Calculated properties

In experiments on YGa (Cmcm), the volume is 23.79 Å³/atom (diffraction).
Q: What does BEEF-vdW give for YGa in Cmcm, no. 63?
A: The atomic volume is 24.1 Å³ per atom.